First-principles data

[MACE-MPA-0 (machine-learned potential)] LiCl (P4_2/mnm): volume = 22 Å³/atom; vs experiment: LiCl (Fm-3m): volume 17.00 Å³/atom (diffraction)
[r²SCAN] Ti4P5 (I4/m): volume = 17 Å³/atom
[PET-OMat-S (machine-learned potential)] InRuGa (Cmcm): volume = 17 Å³/atom
[r²SCAN] ZrNb2Mo (P4/mmm): volume = 19 Å³/atom
[r²SCAN] CaAs2 (P2_1/m): volume = 23 Å³/atom
[EAM (force field)] Fe4Pt2Ni (I4mm) (remark: doubtful: it relaxed to a cell whose proportions differ from the given one's by over 8%): volume = 12 Å³/atom
[PET-OMat-S (machine-learned potential)] WMoRuCo5 (Amm2): volume = 12 Å³/atom
[r2SCAN+rVV10] ZrReSe4 (C2/m): volume = 23 Å³/atom
[vdW-DF-cx] CsRbV2N4 (F-43m): volume = 18 Å³/atom
[PET-OMAD-S (machine-learned potential)] Sc4As3S (Cmmm): volume = 19 Å³/atom
[r²SCAN] TlBO3 (R-3c): volume = 12 Å³/atom
[GGA-PBEsol] ordered InP0.25As0.75 (Cm): volume = 28 Å³/atom